DFT results

Crystal; Symmetry; System; Theory; Remark; Result; experiment
rhombohedral C₅N₄; R3c, No. 161; (112̄0) plane strained biaxially by +3%; r2SCAN+rVV10; doubtful; hole mass (harmonic mean over directions) 2.838 m_e; -
cubic CeNi₂In; Fm3̄m, No. 225; -; optPBE-vdW; -; volume 18 Å³ per atom; -
tetragonal HfTiNbSn; P4mm, No. 99; (001) plane strained biaxially by -1.6%; DFT (r2SCAN); -; volume 19 Å³ per atom; -
triclinic C₃₂H₂₂CuN₈O₄S₄; P1, No. 1; -; rVV10; -; volume 11 Å³ per atom; volume = 11.68 Å³/atom (293 K, diffraction)
monoclinic C₆H₆BrNO; P2₁, No. 4; -; HSE06+D3(BJ); -; calculated band gap 4.9 eV; -
θ-Al₂Cu; -; -; OFR2; -; formation energy -0.2 eV per atom; formation enthalpy = -9.75 kcal/mol (298 K)
hexagonal YPtPdIn; P6₃mc, No. 186; -; MS-PBEl; doubtful: it includes the strain energy of another functional's geometry; formation energy -0.9 eV per atom; -
monoclinic ordered WS₁.₅Se₀.₅; Cm, No. 8; +2.4% biaxial (100) strain at constant perpendicular cell length; SevenNet-0+D3(BJ) (machine-learned potential); -; "energy relative to the unstrained cell 16.22 meV/atom; mean in-plane stress, positive in tension 5.756 GPa"; -
orthorhombic Fe₃Co₃Ni; Fmm2, No. 42; -; EAM (force field); -; lowest optical phonon at the zone centre (negative if imaginary) -26.77 cm⁻¹; -
CoPd2Zn; P4mm; -; DFT-PBEsol; -; magnetic moment 0.5 μB per atom; -
rhombohedral SrAlB₂O₆; R3̄, No. 148; P = 2 GPa; DFT (r2SCAN); -; volume 11 Å³ per atom; -
orthorhombic Zr₂CdN; Cmcm, No. 63; -; MACE-MPA-0 (machine-learned potential); -; "shear modulus (Hill average) 70.10 GPa; Young's modulus (Hill average) 176.9 GPa; Poisson's ratio (Hill average) 0.262; longitudinal speed of sound in a polycrystal 5.401 km/s; transverse speed of sound in a polycrystal 3.069 km/s; elastic Debye temperature 393.3 K"; -
rhombohedral ordered GaAs₀.₅Sb₀.₅; R3m, No. 160; -; DFT (r2SCAN); -; density of states within about 0.2 eV of the Fermi level 0.021 states/eV per atom; -
orthorhombic TiNi₂Si₆; Immm, No. 71; -; DFT-PBEsol; -; formation energy -0.4 eV per atom; -
tetragonal C₄H₈I₄Sn; P4̄2₁c, No. 114; P = 6 GPa; rVV10; -; calculated band gap 2.5 eV; -
cubic K₃SeF; Pm3̄m, No. 221; -; SCAN; -; volume 26 Å³ per atom; -
MoCo4Al5; P4/mmm; -; MACE-MPA-0 (machine-learned potential); without LO-TO splitting; highest zone-center phonon 373 cm⁻¹; -
orthorhombic V₂Cu₃Ni₃; Pmmm, No. 47; -; DFT (r2SCAN); -; magnetic moment 0.6 μB per atom; -
tetragonal ordered Cd₀.₈Zn₀.₂Se; I4̄, No. 82; (001) plane strained biaxially by -2.4%; DFT (r2SCAN); -; "hole mass (harmonic mean over directions) 0.237 m_e; energy relative to the unstrained cell 5.448 meV/atom; mean in-plane stress, positive in tension -1.258 GPa"; -
orthorhombic ordered YSc₀.₅In₀.₅N₂; Fmmm, No. 69; -; PET-OMat-S (machine-learned potential); -; formation energy -1.3 eV per atom; -
monoclinic Mn₂Pd₃Ag₄Au₂; C2/m, No. 12; collinear AFM, moments changing sign from one (001) plane to the next; DFT (r2SCAN); -; magnetic moment 0.0 μB per atom; -
NbW2CrN2; P4mm; -; MACE-MPA-0 (machine-learned potential); -; formation energy -0.5 eV per atom; -
monoclinic ordered SiS₀.₅Se₁.₅; C2/m, No. 12; ordering with C2/m symmetry, 50% of pairs unlike; r2SCAN+D3(BJ); -; "hole mass (harmonic mean over directions) 1.448 m_e; energy relative to the Cm order 0.294 meV/atom"; -
monoclinic CsK₂TlCl₄; P2/m, No. 10; (010) plane strained biaxially by +0.5%; PET-OMat-S (machine-learned potential); -; "energy relative to the unstrained cell 0.136 meV/atom; mean in-plane stress, positive in tension 0.126 GPa"; -
orthorhombic ordered ZrBr₂.₅Cl₀.₅; Amm2, No. 38; -; rVV10; without LO-TO splitting; highest zone-center phonon 291 cm⁻¹; -
Si7Ge2Sn5; R3m; -0.8% biaxial strain in the (10-10) plane; DFT-PBEsol; -; calculated band gap 0.0 eV; -
tetragonal Mn₂B; I4/mcm, No. 140; under uniaxial strain of -1.5% in the [100] direction; WC; -; calculated band gap 0.0 eV; unstrained Mn2B (phase not stated): band gap = 0 eV (a metal, no gap)
PdCoNiSi6; Imm2; -; MACE-MPA-0 (machine-learned potential); -; volume 14 Å³ per atom; -
InVO4; I41/a; +4.5% shear strain between [100] and [001]; B1WC; -; calculated band gap 3.0 eV; -
tetragonal Co₅Pd; P4/mmm, No. 123; (110) plane strained biaxially by +1.5%; DFT-PBEsol; -; strain normal to the (110) plane -1.783 %; -
tetragonal Zr₅Se₄; I4/m, No. 87; -; DFT-PBEsol; -; "density of states within about 0.2 eV of the Fermi level 0.644 states/eV per atom; shear modulus (Hill average) 39.69 GPa; Young's modulus (Hill average) 102.9 GPa; elastic constant C11 120.1 GPa; elastic constant C12 62.26 GPa; elastic constant C13 60.32 GPa"; -
orthorhombic MgPb₃Se₂Te₂; Cmm2, No. 35; -; DFT-PBEsol; -; median energy of the optical transitions 2.449 eV; -